DFT results

## Pd-Al compound Pd₇Al₁₂ (Cm)
DFT (r2SCAN) results
calculated band gap: 0.00 eV

## Ba-Sn compound Ba₅Sn₃ (P6₃/mcm)
r2SCAN+rVV10 results
density: 4.93 g/cm³
cohesive energy: 3.39 eV/atom
states at Fermi level: 1.134 per eV per atom

## Hf₃TiGe₇TcF₃₂ (P1)
r2SCAN+rVV10 results
volume: 14.2 Å³/atom

## nickel copper zinc nitride Ni₆CuZnN₂ (Pm3̄m)
DFT (r2SCAN) results
density: 8.27 g/cm³
energy above competing phases: 0 meV/atom
cohesive energy: 4.38 eV/atom
states at Fermi level: 0.79 per eV per atom

## Sn₂AsTe (R3̄m)
r2SCAN+rVV10 results
density: 6.35 g/cm³
cohesive energy: 3.21 eV/atom
states at Fermi level: 0.368 per eV per atom

## Zr3Tl2C2 (P-3m1)
DFT (r2SCAN) results
net moment: 0.00 μB/atom

## Sc2Co3Al9 (C2/c), (31-1) surface, no spin
DFT (r2SCAN) results
surface energy: 1.70 J/m2

## MgAl3 (P63/mmc)
DFT (r2SCAN) results
bulk modulus: 72 GPa

## ZrCo3 (Cmcm)
DFT (r2SCAN) results
shear modulus: 62 GPa
Young's modulus: 165 GPa

## Hf₆Pt₇Ge₃As₄ (R3)
DFT-PBEsol results
bulk modulus: 143 GPa

## thorium brannerite (ThTi₂O₆), (010) surface
DFT (r2SCAN) results
surface energy: 1.02 J/m2

## Ag-Au-In compound Ag₃Au₅In (C2/m)
DFT (r2SCAN) results
net moment: 0.00 μB/atom

## cesium gold hydride Cs₂AuH₂ (I4/mmm)
r2SCAN+rVV10 results
volume: 33.5 Å³/atom

## magnesium beryllium nitride Mg₇Be₁₆N₁₅ (C2/m)
SCAN results
density: 3.04 g/cm³

## Mg₅Zn₁₁O(OH)₁₅F₁₅ (P1)
hybrid DFT (HSE06) results
calculated band gap: 3.49 eV

## NaCa3CeV3O13 (P-1)
r2SCAN+U results
bulk modulus: 78 GPa

## zirconium molybdenum selenide ZrMoSe (P4/nmm)
DFT (r2SCAN) results
density: 7.33 g/cm³
energy above competing phases: 212 meV/atom
cohesive energy: 5.44 eV/atom
states at Fermi level: 0.32 per eV per atom

## Na₂ZnSiSe₃S (Pc)
r2SCAN+rVV10 results
calculated band gap: 2.87 eV

## lanthanum titanium vanadium oxide La₂TiVO₆ (P2₁/c)
r2SCAN+U results
largest atomic moment: 2.04 μB
magnetisation: 0.00 T
lead of parallel spins over the best other order: -18 meV per magnetic atom

## Hf-Zn-Ga compound HfZnGa₂ (P4/mmm)
DFT (r2SCAN) results
energy of formation: -0.42 eV/atom

## mercury gallium selenide Hg₆Ga₂Se₉ (P4̄n2)
hybrid DFT (HSE06) results
calculated least direct gap: 0.81 eV
calculated band gap with spin-orbit coupling: 0.71 eV
density: 7.09 g/cm³
energy above competing phases: 11 meV/atom

## nickel oxide Ni₉O₁₄ (P1̄)
r2SCANh results
volume: 9.1 Å³/atom

## CsIn2Te4 (P-1)
r2SCAN+rVV10 results
shear modulus: 7 GPa
Young's modulus: 18 GPa

## SrSO4 (Cmcm)
a hybrid's calculation of manganese's light (HSE06 ΔSCF on r2SCAN+U's structure, scaled to measurement) results
energy of Mn²⁺'s emission: 2.54 eV